{"formula": "MgCd₃S₃Se", "sg": "#156", "case": "P = 1 GPa", "xc": "SCAN", "cell volume per atom [Å³/atom]": 25.0}
{"formula": "MoGa₂Al", "sg": "#139", "xc": "TM", "cell volume per atom [Å³/atom]": 14.6}
{"formula": "IrPtNi2Ge2", "sg": "P4mm", "xc": "r²SCAN", "cell volume per atom [Å³/atom]": 13.3}
{"formula": "Cu₂HgSiSTe₃", "sg": "#8", "xc": "HSE03", "cell volume per atom [Å³/atom]": 26.0}
{"formula": "half-Heusler TiRhSb", "xc": "vdW-DF", "cell volume per atom [Å³/atom]": 20.3}
{"formula": "FePt₂Rh", "sg": "#119", "case": "P = 4 GPa", "xc": "SevenNet-l3i5 (machine-learned potential)", "cell volume per atom [Å³/atom]": 14.2}
{"formula": "ZrMn3CoCu", "sg": "R3m", "xc": "PBEsol", "cell volume per atom [Å³/atom]": 12.4}
{"formula": "ordered BaSe₀.₂₅Te₀.₇₅", "sg": "#47", "xc": "PBEsol", "cell volume per atom [Å³/atom]": 40.2}
{"formula": "MnInGaTe₄", "sg": "#82", "xc": "HSE06", "remark": "not the ground state", "cell volume per atom [Å³/atom]": 33.6}
{"formula": "Ba4As5P7", "sg": "P1", "xc": "r²SCAN", "cell volume per atom [Å³/atom]": 27.0}
{"formula": "Mn₄Fe₂AlPb", "sg": "#139", "xc": "LDA", "remark": "doubtful: it relaxed to a cell whose proportions differ from the given one's by over 8%", "cell volume per atom [Å³/atom]": 12.3}
{"formula": "AuNO₂F₆", "sg": "#10", "case": "P = 1.5 GPa", "xc": "HSE06+D3(BJ)", "cell volume per atom [Å³/atom]": 12.7}
{"formula": "La₆Al₂O", "sg": "#225", "case": "uniaxial [110] strain of +1.5%", "xc": "r²SCAN+SOC", "cell volume per atom [Å³/atom]": 29.1}
{"formula": "La₄O₄TeS", "sg": "#65", "xc": "PET-MAD-S 1.6 (machine-learned potential)", "cell volume per atom [Å³/atom]": 21.0}
{"formula": "Fe₃Ge", "sg": "#221", "case": "uniaxial [111] strain of -2%", "xc": "SevenNet-0 (machine-learned potential)", "cell volume per atom [Å³/atom]": 12.1, "experiment": "unstrained Fe3Ge (P63/mmc): volume = 12.21 Å³/atom (diffraction)"}
{"formula": "SrNb₂Cu₂", "sg": "#139", "xc": "r²SCAN", "cell volume per atom [Å³/atom]": 20.0}
{"formula": "MgIn2Se2S2", "sg": "P1", "xc": "PET-MAD-S 1.6 (machine-learned potential)", "cell volume per atom [Å³/atom]": 27.2}
{"formula": "NaInS₂", "sg": "#5", "xc": "PBEsol", "cell volume per atom [Å³/atom]": 22.7, "experiment": "NaInS2 (R-3m): volume = 20.76 Å³/atom (diffraction)"}
{"formula": "CaRhN", "sg": "#131", "xc": "PET-MAD-S 1.6 (machine-learned potential)", "cell volume per atom [Å³/atom]": 15.7}
{"formula": "HgS (mercury sulfide)", "sg": "#5", "xc": "r²SCAN+D3(BJ)", "cell volume per atom [Å³/atom]": 24.1, "experiment": "HgS (F-43m): volume = 25.05 Å³/atom (diffraction)"}
{"formula": "BAl2P2As", "sg": "I-4m2", "xc": "r²SCAN", "cell volume per atom [Å³/atom]": 18.1}
{"formula": "B2 IrAl", "case": "under biaxial strain of +0.75% in the (110) plane", "xc": "r²SCAN-L", "cell volume per atom [Å³/atom]": 13.7}
{"formula": "GaAl5P3As3", "sg": "Pmm2", "xc": "PBEsol", "cell volume per atom [Å³/atom]": 21.6}
{"formula": "MgV₂Se₄", "sg": "#12", "xc": "SevenNet-l3i5 (machine-learned potential)", "cell volume per atom [Å³/atom]": 19.4}